Computed values

Compound  Space group  System  Method  Remark  Result  lab value
tetragonal Cu₂HgAlS₄  I4̄2m  -  r2SCAN+rVV10  -  elongation of the Wulff polyhedron 1.02; flatness of the crystal's equilibrium form 1; Wulff area ratio A_{hkl}/A_total for the dominant form 23 %; weighted surface energy γ̄ (Wulff shape) 0.66 J/m^2; formation energy of a 5-nanometer particle -0.489 eV per atom; degree of sphericity of the equilibrium crystal habit 0.96  -
monoclinic AgMn₆(P₃O₁₀)(P₂O₇)₂  P2₁/m  -  r2SCAN+U  -  density 3.83 g cm⁻³; energy relative to the most stable decomposition products 0 meV per atom  -
monoclinic Y₂Hf₂N₃  C2/m  -  r2SCAN+rVV10  -  elongation of the Wulff polyhedron 1.18; flatness of the crystal's equilibrium form 1.007; Wulff area ratio A_{hkl}/A_total for the dominant form 63 %; weighted surface energy γ̄ (Wulff shape) 1.71 J/m^2; formation energy of a 5-nanometer particle -1.511 eV per atom; degree of sphericity of the equilibrium crystal habit 0.85  -
rhombohedral Y₄Ti₃GeO₁₄(101̄4) slab  R3̄m  -  DFT-r2SCAN  -  E_surf 1.39 J/m^2  -
NbZn3Ga3  R-3m  -  DFT-r2SCAN  -  density 7.07 g cm⁻³; energy relative to the most stable decomposition products -2 meV per atom; E_coh 2.97 eV per atom; DOS at the Fermi level 0.20 per eV per atom  -
Sc4O4Se3  Amm2  (100) surface  r2SCAN+rVV10  a learned potential puts a cut that couldn't be used 0.12 J/m² lower; the crystal distorts in a learned potential  χ (semilocal DFT) 4.20 eV; ionisation energy I at the semilocal level 5.09 eV  -
GeIrSe  P21  -  the study of doping limits (r2SCAN, against HSE06's band edges)  -  n-type Fermi-level pinning position below the conduction band edge 0.08 eV; lowest Fermi level attainable by p-type doping, referenced to the VBM 0.33 eV  -
Ti3Co2Ga3  P4/mmm  -  DFT-r2SCAN  -  maximum on-site magnetic moment 1.08 Bohr magnetons; spontaneous magnetization 0.00 T; unsigned degree of spin polarisation at E_F 0.00 %; energy gain of the FM state over the most stable alternative spin configuration -28 meV per magnetic atom  -
monoclinic Zr₄BN₃  C2/m  -  DFT-r2SCAN  -  average volume per atom 12.7 Å3/atom  -
monoclinic Zr₅O₂N  C2/c  sulfur interstitial defect  DFT-r2SCAN  with the framework broken  E_b of one added S atom 1.74 eV  -
monoclinic Li₃₂Ta₃₁MoO₆₄  Cm  -  DFT-r2SCAN  the magnetic order is undecided  total magnetic moment per atom 0.01 Bohr magnetons per atom  -
monoclinic ordered In₀.₅Ga₁.₅O₃  Cm  -  DFT-HSE06  -  computed direct band gap 3.76 eV; computed band gap with SOC 3.72 eV; density 6.11 g cm⁻³; energy relative to the most stable decomposition products 23 meV per atom  In0.5Ga1.5O3 (alloy): band gap = 4.55 eV (PLD film); In0.5Ga1.5O3 (alloy, monoclinic beta-Ga2O3 type (dominant), C2/m): band gap = 4.55 eV (film)
Cs2Li3GaO4  Ibam  -  DFT-r2SCAN  -  E_f -1.92 eV per atom  -
monoclinic V₂Mo₂C₃  C2/m  -  a learned potential, harmonic, on a structure that the potential relaxed and DFT didn't  -  MLIP-predicted lowest ω_opt(Γ) (< 0 if imaginary) 173 1/cm; highest zone-centre mode wavenumber from an ML force field neglecting LO/TO splitting 736 1/cm; phonon ω_min over cell-doubling q (ML potential, < 0 if imaginary) 123 1/cm; largest imaginary phonon frequency from a machine-learning potential (given as negative, 0 if none) 0 1/cm; phonon ω_max (MLIP) 744 1/cm; MLIP-predicted mean phonon wavenumber 408 1/cm  -
tetragonal Ta₃B₂  P4/mbm  -  DFT-PBEsol  -  average volume per atom 12.4 Å3/atom  -
tetragonal Cu₂ZnIn₂S₅(105) slab  I4̄2d  -  r2SCAN+rVV10  -  E_surf 0.77 J/m^2  -